Calculated properties

FeAs2 (No. 58), constrained to the RuAs2 lattice / DFT-LDA / Debye characteristic temperature from elastic data: 469.2 K [measured: unstrained FeAs2 (Pnnm): Debye temperature = 510 K (single crystal, calorimetric, specific heat)]
L12 Pd3Fe / DFT (PBE) / Debye characteristic temperature from elastic data: 344.0 K
In5P3As2 (No. 44) / GFN1-xTB (tight binding) / Debye characteristic temperature from elastic data: 225.8 K
Cd2MgSSe2 (I-4m2) / r2SCAN meta-GGA / Debye characteristic temperature from elastic data: 214.0 K
SiSn (C2/m) / GFN1-xTB (tight binding) / Debye characteristic temperature from elastic data: 260.9 K
rock salt SnS (No. 225) / DFT (PBEsol) / Debye characteristic temperature from elastic data: 289.7 K [measured: SnS (phase not stated): Debye temperature = 270 K (80 K)]
Zn2SeTe (No. 156) / PBE+D3 / Debye characteristic temperature from elastic data: 221.0 K
Ge3SSeTe (P3m1) / DFT (PBEsol) / Debye characteristic temperature from elastic data: 267.8 K
Ga3AlP2Sb2 (Amm2) / MACE-MPA-0 (machine-learned potential) / Debye characteristic temperature from elastic data: 304.9 K
LaSc2S4Cl (No. 123) / r2SCAN meta-GGA / Debye characteristic temperature from elastic data: 272.4 K
Li2Zn (No. 191) / r2SCAN meta-GGA / Debye characteristic temperature from elastic data: 340.6 K
MgMnSe2 (No. 115) / PET-OMat-S (machine-learned potential) / Debye characteristic temperature from elastic data: 212.0 K